formula & space group & system & method & remark & calculated bandgap [eV] & observed \\
\hline
WTeSe & Pm & sheet, 2-layer & r²SCAN+rVV10 & - & 0.00 & - \\
Sc4YN5 & C2/m & - & PBE & doubtful: the gap is so narrow that the bands may be crossed or inverted & 0.05 & - \\
Sb2Se3 & - & sheet & HSE06+D3(BJ) & - & 1.03 & - \\
Ag2Sc & - & (001) film, thickness ≈ 14 Å & LDA & - & 0.00 & - \\
MoSeTe & Cm & sheet, 3-layer & HSE06 & - & 0.86 & - \\
L11 CuNi & - & (11-20) facet, 3.7 Å thick & BLYP & - & 0.00 & - \\
HgP4 & P2_1/c & (0 1 0) facet, 13.0 Å thick & HSE06@PBE & - & 1.03 & - \\
AlGa3As4 & Cm & (0 1 0) facet, 8.2 Å thick & PBE & - & 1.11 & Ga0.75Al0.25As (alloy, F-43m): band gap = 1.81 eV (film, 300 K, direct, reflectivity) \\
GeSi3 & P2/m & - & HSE06 & - & 0.81 & - \\
ZrSiC2 & P6_3mc & (10-10) facet, 8.5 Å thick & PBE0@PBE & - & 1.36 & - \\
wurtzite AlN & P63mc & - & PBE+D3(BJ) & - & 4.51 & band gap = 6.2 eV (2H, 300 K) \\
BaLi4P2 & I4_1/amd & (1 1 0) facet, 6.6 Å thick & PBEsol & - & 1.08 & - \\
BaSi & - & (001) film, about 10 Å thick & r2SCAN & - & 0.00 & - \\
SnTiS4 & P2/m & sheet, number of layers: 1 & PBE+D3(BJ) & doubtful: the gap is so narrow that the bands may be crossed or inverted & 0.03 & - \\
LuN & - & (001) film, about 10 Å thick, with scandium in place of the outermost lutetium & PBEsol & doubtful: the gap is so narrow that the bands may be crossed or inverted & 0.03 & - \\
Ni2YB2C & I4/mmm & - & RPBE & - & 0.00 & band gap = 0 eV (a metal, no gap) \\
Hg2SSe & P3m1 & (11-20) surface, 6.4 Å film & HSEsol & - & 1.97 & - \\
MoTe4Br & P-1 & sheet, 2-layer & PBE+D3(BJ) & - & 0.88 & - \\
BP & P6_3/mmc & sheet, number of layers: 1 & HSE06 & - & 1.36 & bulk BP (zinc blende, F-43m): band gap = 2.0 eV \\
LiRbO & P6_3/mmc & (11-20) facet, 5.1 Å thick & PBE+D3(BJ) & - & 1.15 & - \\
scheelite-type RbTcO4 & I41/a & (001) surface, 13.1 Å film & LDA & - & 3.54 & - \\
Ga2TeSe & R3m & sheet, 1 layer & HSE06@PBE & - & 1.89 & GaTe0.5Se0.5 (alloy, monoclinic, C2/m): band gap = 1.8 eV (nanostructure, photoluminescence) \\
rhombohedral GeSe & - & (11-20) facet, 21.5 Å thick & HSE06@PBE & - & 0.66 & bulk GeSe (orthorhombic distorted rocksalt, Pnma): band gap = 1.1 eV \\
Sn3Si5 & P-43m & - & HSE06 & - & 0.92 & - \\
SrAl2Si2 & - & (11-20) film, about 8 Å thick (on the ordered crystal's own axes) & PBE & - & 0.44 & - \\
HfZrO4 & P21/m & (010) surface, 7.2 Å film & PBE & - & 3.60 & - \\
rutile HfO2 & - & (0 0 1) facet, 8.1 Å thick & revPBE & - & 3.28 & bulk HfO2 (amorphous): band gap = 5.7 eV (electron energy loss spectroscopy) \\
AlIn2P3 & Imm2 & (0 1 0) facet, 6.1 Å thick & PBEsol & - & 0.59 & - \\
SiGe & C2/c & - & PBEsol & - & 0.43 & Si0.5Ge0.5 (alloy, amorphous): optical gap = 1.43 eV (film, hydrogenated a-Si,Ge:H, about 50 at.% Ge, magnetron sputtered, Tauc plot) \\
ZnCdSSe & Pmm2 & - & HSE06@PBE & - & 1.75 & Cd0.5Zn0.5S0.5Se0.5 (wurtzite, P63mc): band gap = 2.43 eV (film, 300 K, optical transmission) \\
fluorite-type In2Pt & - & (1 1 1) facet, 11.2 Å thick & PBEsol & - & 0.00 & - \\
K2Li2HfTiN4 & I-42m & - & PBEsol & - & 2.06 & - \\